DFT results

Formula; Space group; Case; Method; Remark; Result; measured
triclinic C10H14O4Pt; P-1; -; rVV10; -; cell volume per atom 9 Å³/atom; volume = 9.54 Å³/atom (200 K, diffraction)
rhombohedral CuSbSeTe; R-3m; -; PET-OMat-S+D3(BJ) (machine-learned potential); -; "GH 14.79 GPa; VRH-averaged elastic modulus E 39.76 GPa; C11 74.51 GPa; C12 34.17 GPa; C13 27.54 GPa; C33 59.62 GPa"; -
MgHg2Te3; Cmc21; -; GGA-PBEsol; -; hole effective mass mh* harmonically averaged over directions 0.106 m₀; -
Cr2B3; Cmcm; -1% uniaxial strain along [010]; GGA-PBEsol; -; "density of electronic states g(E) within roughly 0.2 eV on either side of the Fermi level 0.643 states/eV per atom; total energy per atom referenced to zero strain 1.460 meV/atom; uniaxial stress (+ tensile, − compressive) -5.676 GPa"; -
Mg7MnO8; P4/mmm; -1% uniaxial strain along [110]; rigid-ion Morse (force field); -; "total energy per atom referenced to zero strain 0.761 meV/atom; uniaxial stress (+ tensile, − compressive) -2.524 GPa"; -
L12 YPt3; Pm-3m; -; PET-MAD-S 1.6 (machine-learned potential); -; cell volume per atom 17 Å³/atom; volume = 16.84 Å³/atom (diffraction)
rhombohedral Mo2Ta3V2C7; R3m; -; r²SCAN; -; cell volume per atom 10 Å³/atom; -
epsilon-TeI4; -; -; rev-vdW-DF2; doubtful; hole effective mass mh* harmonically averaged over directions 1.644 m₀; -
CuAu-ordered GaInSb2; -; -; LAK; -; cell volume per atom 34 Å³/atom; -
TaW6Mo; P4/mmm; -; HSE06; -; lowest Γ-point phonon frequency excluding acoustic modes (imaginary reported as negative) 133.1 cm^-1; -
rhombohedral Be4HgSe2Te3; R3m; -; GGA-PBEsol; -; heat of formation -0.3 eV per atom; -
monoclinic ScSb3Se4Te2; Cm; -3% uniaxial deformation along [010], cell otherwise fixed; mTASK; doubtful; electron effective mass m* 0.47 m₀; -
Ba4SrCaN2Bi2; Cmmm; -; HSE12; -; theoretical lowest direct bandgap 0.459 eV; -
lime (CaO); -; -; rev-vdW-DF2; -; "GH 79.07 GPa; VRH-averaged elastic modulus E 191.4 GPa; C11 218.5 GPa; C12 56.04 GPa; C44 77.67 GPa"; shear modulus = 81 GPa (rock salt, 298 K, Hill average of single-crystal constants, ultrasonic pulse), Young's modulus = 200 GPa (ceramic), C11 = 223 GPa (NaCl type, single crystal, 298 K), C12 = 60 GPa (lime, single crystal, 298 K), C44 = 80.6 GPa (cubic)
hexagonal AlInIr2Zr2; P-6m2; -; PET-OMAD-S (machine-learned potential); without LO-TO splitting; ω_max(Γ) 307 cm^-1; -
Ti6W5Al; Immm; +3% uniaxial strain along [100], other dimensions held; r²SCAN; -; "nearest-neighbor distance averaged over all atoms 2.677 Å; smallest first-neighbour distance of aluminum 2.824 Å; maximum first-shell bond length around aluminum 3.236 Å"; -
tetragonal WAs; I4_1md; with the lattice vectors of WP; r²SCAN; -; "nearest-neighbor distance averaged over all atoms 2.457 Å; avg. NN distance at the As site (6 neighbors) 2.460 Å"; -
rhombohedral Mo2W3Ta2; R-3m; -; LDA; -; heat of formation -0.1 eV per atom; -
hexagonal ZrMgTe2; P6_3/mmc; 0.5 GPa; GGA-PBEsol; doubtful: the gap is so narrow that the bands may be inverted; electron effective mass m* 0.59 m₀; -
double perovskite TaAlSr2O6; Fm-3m; +0.5% (110) biaxial strain; GGA-PBEsol; doubtful; hole effective mass mh* harmonically averaged over directions 1.116 m₀; -
monoclinic Ge8Cd2SeS5Te4; Cm; -; GGA-PBEsol; -; cell volume per atom 22 Å³/atom; -
HgO; P3221; +1.5% biaxial strain in the (10-10) plane, other dimensions held; r2SCAN+D3(BJ); doubtful; hole effective mass mh* harmonically averaged over directions 1.658 m₀; -
cubic PbPd7; Fm-3m; -; LDA; -; "Poisson's ratio (Voigt–Reuss–Hill average) 0.390; isotropic aggregate VP 4.489 km s⁻¹; polycrystalline shear wave velocity 1.907 km s⁻¹; θD from the mean sound velocity 260.0 K"; -
tetragonal Al3InRh4; P4/mmm; -; PET-OMAD-S (machine-learned potential); -; "C44 102.2 GPa; Poisson's ratio (Voigt–Reuss–Hill average) 0.320; isotropic aggregate VP 5.638 km s⁻¹; polycrystalline shear wave velocity 2.902 km s⁻¹; θD from the mean sound velocity 402.1 K"; -
OsNi6Cu; P4/mmm; -; GGA-PBEsol; -; lowest Γ-point phonon frequency excluding acoustic modes (imaginary reported as negative) 136.2 cm^-1; -
tetragonal Zn2CdMgTe4; I-4m2; -; GGA-PBEsol; -; cell volume per atom 25 Å³/atom; -
MnFe2Sn3; Cmmm; -; LDA; -; theoretical band gap Eg 0.0 eV; -
rhombohedral Al5PSb4; R3m; +1.5% (0001) biaxial strain; HSE06; -; theoretical band gap Eg 0.9 eV; -
monoclinic Hf2Y4As5P; Cm; -; r²SCAN; -; cell volume per atom 22 Å³/atom; -
cubic H8P2ClF; F-43m; -; r²SCAN; doubtful; hole effective mass mh* harmonically averaged over directions 1.669 m₀; -
MgSnZn4O6; P3; -; LDA; -; theoretical band gap Eg 1.7 eV; -
SiGe; P-4m2; -; HSE06; -; cell volume per atom 21 Å³/atom; -